Computed values

Calculations on LaCeIr2Ga6 (Amm2, no. 38) (+2% (001) biaxial strain, out-of-plane dimension fixed) with MACE-MPA-0 (machine-learned potential) yield a minimum optical phonon frequency ω_min at the Γ point (imaginary modes negative) of 41.09 cm^-1. Calculations on Ti2Au4Ni2B (I4/mmm, no. 139) with PBEsol yield an electronic DOS in a window of about ±0.2 eV centered on the Fermi energy of 1.227 states/eV per atom, a spin polarisation near the Fermi level of 20.22 % and a largest atomic spin magnetic moment of 0.495 μ_B. Calculations on Hf2GaZn3 (R-3m, no. 166) with PET-OMAD-S (machine-learned potential) yield an arithmetic mean of the Voigt and Reuss shear moduli of 74.84 GPa, a Hill-averaged Young's modulus of 185.8 GPa, a C11 of 221.1 GPa, a C12 of 73.71 GPa, a C13 of 70.39 GPa and a C33 of 205.4 GPa. Calculations on Pt5Ag4 (I4/mmm, no. 139) with EAM (force field) yield a volume per atom of 15 Å^3/atom. Calculations on Rh2O3(II)-type Ga2O3 (+1% (010) biaxial strain, out-of-plane dimension fixed) with HSE06 (remark: without LO-TO splitting) yield a highest optical phonon frequency at Γ of 718 cm^-1. Measurements on unstrained Ga2O3 (beta (monoclinic), C2/m) find a highest zone-centre phonon of 766.2 cm⁻¹ (single crystal, Raman spectroscopy). Calculations on La6Sc2SO (Fm-3m) with LDA yield an E_form of -1.0 eV/atom. Calculations on TiVGaAl (Pmmm) with WC yield an electronic DOS in a window of about ±0.2 eV centered on the Fermi energy of 0.700 states/eV per atom and an average band velocity magnitude at EF of 3.898 10⁵ m/s. With r2SCAN, we obtain for ordered Sc0.25Al0.75N (Pm, no. 6) (biaxial ε∥ = +3%, (100) plane) an a of 4.883 Å, a cell parameter along the b axis of 3.298 Å, a c-axis length of 5.780 Å, a mass density of 3.246 g/cm3, a mean nearest-neighbour (NN) spacing of 1.916 Å and a shortest bond length from N to its first coordination sphere of 1.862 Å. With r2SCAN, we obtain for Pb4CGe3 (P-4m2, no. 115) (biaxial ε∥ = -1.5%, (001) plane) an electronic DOS in a window of about ±0.2 eV centered on the Fermi energy of 0.223 states/eV per atom, a ΔE vs. the undeformed cell of 2.594 meV per atom and an average in-plane normal stress (+ tensile, − compressive) of -1.040 GPa. With rVV10, we obtain for TaMn3S8 (R-3m) a C13 of 14.72 GPa, a C33 of 46.04 GPa, a C44 of 5.67 GPa, an ω_max(Γ) of the simulation cell of 372.3 cm^-1, a largest atomic spin magnetic moment of 2.568 μ_B and an isotropic Poisson ratio (VRH) of 0.290. Calculations on Ar (P63/mmc) (at 3 GPa) with LDA yield a calculated direct gap Eg,dir of 8.462 eV. In the lab, Ar (Fm-3m) at ambient pressure shows a band gap of 14.2 eV (exciton series limit in absorption and reflection). Calculations on Al5P3Se3 (Pmm2, no. 25) with PBEsol (remark: without LO-TO splitting) yield a highest optical phonon frequency at Γ of 452 cm^-1. With r2SCAN, we obtain for Mg2Pb3S5 (R-3m, no. 166) an E_form of -1.0 eV/atom. Calculations on MgHfN2 (I41/amd, no. 141) with DD-RSH-CAM yield a calculated direct gap Eg,dir of 1.903 eV. Calculations on ordered Ga0.8Al0.2P0.2As0.8 (R3m, no. 160) (biaxial ε∥ = -1.5%, (0001) plane) with HSE06 yield a volume per atom of 22 Å^3/atom. Calculations on ordered Hg0.5Zn0.5S0.5Se0.5 (R3m, no. 160) (biaxial ε∥ = -1%, (0001) plane) with optPBE-vdW yield a volume per atom of 25 Å^3/atom.